Hf2IrNbO8 (Cmm2), +2.4% strain applied along the [100] axis
functional: PET-OMat-S (machine-learned potential)
average volume per atom: 12.4 Å3/atom

Ge4S7Sn3 (C2/m)
functional: PBE
ΔHf: -0.29 eV/atom

baddeleyite-type hafnia
functional: MACE-MPA-0+D3(BJ) (machine-learned potential)
relative energy vs. the Pca21 polymorph: -14.34 meV per atom

BeO (P42/mnm)
functional: r²SCAN
remark: doubtful: it includes the strain energy of another functional's geometry
ΔHf: -2.91 eV/atom
lab value: BeO (hexagonal, P63mc): formation enthalpy -610.9 kJ/mol (293 K)

Ag2CO3 (silver(I) carbonate) (P21/m), biaxially strained by +1.5% in the (100) plane
functional: PBEsol
average volume per atom: 12.5 Å3/atom
lab value: unstrained Ag2CO3 (P21/m): volume 12.57 Å³/atom (diffraction)

Al2GaN3 (Cm), biaxially strained by +2.4% in the (001) plane
functional: CHGNet 0.3.0 (machine-learned potential)
average volume per atom: 11.2 Å3/atom

wurtzite aluminium phosphide, biaxially strained by -1% in the (0001) plane
functional: PBEsol
lowest zone-center optical phonon frequency (negative if imaginary): 97.58 cm⁻¹
average ε∞: 8.418
lab value: unstrained AlP (zincblende, F-43m): electronic permittivity 7.6 (300 K)

Ga4PAsSb2 (Cm), +0.8% biaxial strain in the (001) plane
functional: PBEsol
longest As bond length in the first coordination shell: 2.486 Å
lattice strain Δd/d0 of the (001) planes: -0.588 %

Pd (palladium)
functional: PBE
average volume per atom: 15.3 Å3/atom
lab value: volume 14.75 Å³/atom (diffraction)

CNTa2Ti2 (Pm), using the Hf2Ti2CN cell parameters
functional: MS2
density of electronic states g(E) within roughly 0.2 eV on either side of the Fermi level: 0.494 states/eV per atom

Bi3Lu4P (Pm-3m)
functional: PBEsol
ΔHf: -0.85 eV/atom

HfTi3O8 (C222), -1.2% uniaxial strain along [010]
functional: PBE
remark: doubtful
hole effective mass (harmonic mean over directions): 2.246 m0

CPbY3 (Pm-3m)
functional: PBEsol
Poisson's ratio (Hill): 0.197
aggregate compressional wave velocity VP: 4.921 km s⁻¹
polycrystalline shear wave velocity: 3.024 km s⁻¹
θD^el: 350.1 K

LaNiO4Sc (I4mm)
functional: PBEsol
average volume per atom: 11.6 Å3/atom

2H-MoTe2 (P63/mmc), at 0.5 GPa
functional: rev-vdW-DF2
ΔV/V0: -1.308 %

BrGaS, two-dimensional structure, both in-plane lattice constants changed by +1%
functional: vdW-DF-cx
electron affinity: 4.83 eV

HfSiO4 (hafnium orthosilicate) (Cmmm)
functional: LDA
average volume per atom: 9.9 Å3/atom
lab value: HfSiO4 (I41/amd): volume 10.73 Å³/atom (diffraction)

wurtzite boron phosphide, biaxially strained by +1% in the (0001) plane
functional: PET-OMat-S (machine-learned potential)
lowest zone-center optical phonon frequency (negative if imaginary): 219.3 cm⁻¹

CoCu2Ni (P4mm)
functional: RPBE
density of electronic states g(E) within roughly 0.2 eV on either side of the Fermi level: 0.693 states/eV per atom
average Fermi velocity: 3.471 10⁵ m/s
spin polarization P close to the Fermi level: -55.92 %
largest atomic spin magnetic moment: 1.705 μ_B

layered LiCrO2 (R-3m)
functional: SCAN
remark: not the ground state
largest atomic spin magnetic moment: 2.835 μ_B
lab value: ordered moment 2.68 μB (for Cr, give or take 0.13)

Ge3Hf3N8 (P-6)
functional: PBE
average volume per atom: 14.9 Å3/atom

AsBiMnTi (P3m1)
functional: PBE+rVV10L
magnetic moment: 0.87 Bohr magnetons per atom

ordered Sn0.25Si0.75 (R3m), biaxially strained by +3% in the (0001) plane
functional: SevenNet-0 (machine-learned potential)
strain energy: 15.03 meV per atom
mean in-plane stress σ∥ (positive = tensile): 3.291 GPa

WS2 (P63/mmc), -1.5% biaxial strain in the (0001) plane
functional: GFN1-xTB (tight binding)
computed band gap: 1.85 eV
lab value: WS2 (layered van der Waals crystal, P63/mmc): band gap 1.4 eV (300 K, ionic liquid-gated ambipolar transistor transfer curves)

ordered WS1.5Se0.5 (P2/m)
functional: GFN1-xTB (tight binding)
average volume per atom: 17.5 Å3/atom

Ta2O5 (tantala) (Cmmm), biaxially strained by +0.5% in the (001) plane
functional: PBEsol
average volume per atom: 14.0 Å3/atom
lab value: unstrained Ta2O5 (Pmmm): volume 12.73 Å³/atom (diffraction)

MoNbSe4 (P-6m2), biaxially strained by +1.5% in the (0001) plane
functional: rev-vdW-DF2
lattice strain Δd/d0 of the (0001) planes: -0.629 %

rock-salt indium monoselenide
functional: SCAN
bulk modulus: 65 GPa
lab value: bulk modulus 51.2 GPa (rock-salt, high-pressure phase, extrapolated to zero pressure, powder XRD)

willemite-II silicon nitride, -0.75% strain applied along the [111] axis
functional: PET-OMat-S+D3(BJ) (machine-learned potential)
strain energy: 0.874 meV per atom
tension-positive uniaxial stress: -3.886 GPa

BiKLi6O6 (R-3m)
functional: PBEsol
hole effective mass (harmonic mean over directions): 1.685 m0

AlB5N6 (Cm), at 8 gigapascals
functional: GFN1-xTB (tight binding)
average volume per atom: 6.6 Å3/atom

Au6BSi2 (P-62m)
functional: PBE
density of electronic states g(E) within roughly 0.2 eV on either side of the Fermi level: 0.281 states/eV per atom